DFT results

Measurements on S (orthorhombic, Fddd) find a band gap of 2.6 eV. Within GW (G0W0@PBE), sulfur [P3_221] is found to have a computed E_g of 2.87 eV.

Within r2SCAN+D4, Li substituting for Mg in MgZn3O4 [P3m1] (1 in 4) (remark: doubtful: it includes the strain energy of another functional's geometry) is found to have a ΔE_sub of 3.51 eV.

Within GGA-PBEsol, the (100) α-diniobium carbide surface [Pnma] (21.7 Å thick) is found to have a γ_surf of 3.41 J/m².

A (001)-cut slab of tungsten (roughly 14 angstroms thick) was studied in GGA-PBEsol, where its electron work function equals 4.23 eV.

Ti2GeO6 [C2] was studied in PBE+U (remark: doubtful: it includes the strain energy of another functional's geometry), where its mixing energy relative to GeO2 and TiO2 in the P3221 structure equals -2.880 meV/atom.

CuAu-ordered InGaP2 [P-4m2] was studied in GGA-PBEsol (remark: doubtful), where its static dielectric constant κ equals 14.0.

Within GGA-PBEsol, the (111) beta-cobalt surface (8.0 Å thick) is found to have a DOS within ~0.2 eV of E_F of 0.781 states/eV per atom, a spin polarisation of the electronic states near the Fermi level of -61.58 % and a largest atomic spin magnetic moment of 1.698 μB.

As measured, Si (P63/mmc) has a band gap of 1.2 eV (4-layer polytype, optical transmission). hexagonal diamond silicon [P6_3/mmc] was studied in r²SCAN, where its computed largest eigenvalue gap in the neighborhood of the Fermi level equals 0.546 eV and its computed energy gap between occupied and unoccupied states equals 0.546 eV.